[r2SCAN meta-GGA] Y5Pt2O12 in C2/m: computed width of the forbidden gap in the insulating spin sub-band = 2.53 eV
[r2SCAN meta-GGA] MgNb3Se6 in P6322: absorptive part of the interband relative permittivity at 0.5 eV = 0.33, absorptive part of the interband relative permittivity at 0.75 eV = 0.01, absorptive part of the interband relative permittivity at 1 eV = 0.01, absorptive part of the interband relative permittivity at 1.25 eV = 0.16, absorptive part of the interband relative permittivity at 1.5 eV = 0.31, absorptive part of the interband relative permittivity at 2 eV = 8.2
[r2SCAN meta-GGA] YCuAl in P-62m: average volume per atom = 19 Å³/atom
[r2SCAN meta-GGA] Ru5GaAl6 in Immm, Ru-99 Moessbauer spectrometry: average Mössbauer isomer shift (IS) referenced to ruthenium metal = -0.46 mm/s
[r2SCAN meta-GGA] TiTa2Pt in P42/mmc: Ti 3d PDOS at EF (states/eV/Ti atom) = 0.59, Ta 5d PDOS at EF (states/eV/Ta atom) = 0.37, Pt 5d PDOS at EF (states/eV/Pt atom) = 0.19
[r2SCAN+U+rVV10] CsBaMn2I8 in P-3: g(EF) = 0.57 per eV per atom
[r2SCAN meta-GGA] FeRu5Al6 in Immm: average Bader charge of Fe = -0.11 e, average Bader charge of Ru = -2.36 e, average Bader charge of Al = 1.99 e
[r2SCAN meta-GGA] CoPd4Pt3 in C2/m: (ρλ)_max (worst transport axis) = 15.1 ×10⁻¹⁶ Ω m², current spin polarization = 16 %
[r2SCAN+U] Ni2(SeO3)F2 in Pnma: b-axis electron effective mass = 1.7 m₀, electron effective mass along [100] = 1.8 m₀, electron effective mass along the c axis = 2.3 m₀
[HSE06 hybrid DFT] Rb2NiRhF6 in I4/mmm: magnitude of the largest Ni magnetic moment within atomic spheres = 1.74 Bohr magnetons, magnitude of the largest Rh magnetic moment within atomic spheres = 0.70 Bohr magnetons
[r2SCAN meta-GGA] TaCo3Ga2 in P-3m1: B0 = 204 GPa
[r2SCAN+rVV10] LaScSb2 in R-3m, Sb-121 Moessbauer spectrometry: Sb IS vs. InSb = 1.09 mm/s, quadrupolar coupling constant at the Sb nucleus = -0.36 mm/s, main component Vzz of the EFG tensor at Sb = 0.81 ×10²¹ V/m², asymmetry parameter of the electric field gradient at Sb = 0.00
[r2SCAN meta-GGA] Er3Ru2Ge3 in Cmcm: G = 63.7 GPa, Young modulus = 161 GPa, Poisson ratio = 0.27, ρ = 9.83 g/cc, inverse volume compressibility = 115 GPa, A^U = 0.15
[r2SCAN meta-GGA] Y3CoAl3 in C2/m: B0 = 68 GPa
[r2SCAN+rVV10] NiVTe2 in Pmna: Ni 3d PDOS at EF (states/eV/Ni atom) = 0.22, V 3d PDOS at EF (states/eV/V atom) = 0.34, Te 5s PDOS at EF (states/eV/Te atom) = 0.004, Te 5p PDOS at EF (states/eV/Te atom) = 0.11
[r2SCAN meta-GGA] Nb6W2Mo in C2/m: absorptive part of the interband relative permittivity at 3 eV = 19, absorptive part of the interband relative permittivity at 5 eV = 23
[r2SCAN+rVV10] Cs2AgI3 in Pnma: average Bader charge of Cs = 0.81 e, average Bader charge of Ag = 0.30 e, average Bader charge of I = -0.64 e
[r2SCAN meta-GGA] 1:2 ordered perovskite barium zinc tantalum oxide: B/G = 2.07, longitudinal elastic wave velocity (vl) = 5.62 km s⁻¹, vt = 3.05 km s⁻¹, average sound velocity = 3.40 km s⁻¹, Debye temperature TD = 423 K, minimal lattice thermal conductivity (k_min) = 1.1 W/(m K); vs experiment: Debye temperature = 339 K (polycrystal, calorimetric, T^3 fit of the heat capacity)
[r2SCAN meta-GGA] CuInV4S8 in I-4m2: average Bader volume of Cu = 13.8 Å³, average Bader volume of In = 18.1 Å³, average Bader volume of V = 9.8 Å³, average Bader volume of S = 23.3 Å³
[r2SCAN meta-GGA] La2Pd3PtAl4 in P-4m2: average volume per atom = 20 Å³/atom
[r2SCAN meta-GGA] SnGe3 in P-4m2: absorption cross section per unit volume of a small sphere in water from 400 to 700 nm = 7.3 μm²/μm³, absorption cross section per unit volume of a small sphere in water from 700 to 1350 nm = 2.4 μm²/μm³
[r2SCAN meta-GGA] LaScRuO6 in P312: computed width of the forbidden gap in the insulating spin sub-band = 1.55 eV
[r2SCAN+U] Na2Sc2MoO6 in C2/m: effective mass of electrons = 3.60 m₀
[r2SCAN+rVV10] C4H3CuI2N2 in P21/c: hydrostatic pressure coefficient of the energy gap = -49.0 meV/GPa, computed volumetric deformation potential of the energy gap = 0.81 eV, computed hydrostatic deformation potential of the lowest direct gap (dE/d ln V) = -0.37 eV, inverse volume compressibility = 16.5 GPa
[r2SCAN+U] Cu2UO2(AsO4)2 in C2/m: energy above the hull (EAH) = 0.0 meV/atom, ρ = 5.31 g/cc, formation energy with SOC = -1.810 eV/atom
[r2SCAN+U] CaCoTeO6 in Cc: average Bader charge of Ca = 1.68 e, average Bader charge of Co = 1.70 e, average Bader charge of Te = 3.41 e, average Bader charge of O = -1.13 e
[r2SCAN meta-GGA] vanadium metal (V) in Im-3m: B0 = 194 GPa; vs experiment: bulk modulus = 158 GPa
[r2SCAN+rVV10] chrysene (C18H12): valence-band separation Ev1 − Ev2 = 0.11 eV
[r2SCAN+rVV10 shifted to the HSE06 gap] C13H7F4N in Pc: refractive index for 589 nm light polarised parallel to the c-axis = 1.86, n(589 nm) for E ⊥ bc = 2.03, refractive index along the b axis at 589 nm = 2.12
[r2SCAN+U] Na2BaNpCl8 in P2/m: NN Np–Cl separation = 2.60 Å, NN Na–Cl separation = 2.72 Å, NN Ba–Cl separation = 2.93 Å
[r2SCAN meta-GGA] Ta5Pd2 in I4/mmm: formation energy = -0.2 eV/atom
[r2SCAN meta-GGA] LaYCo2Si4 in Pm: second-order elastic constant C46 = 3.5 GPa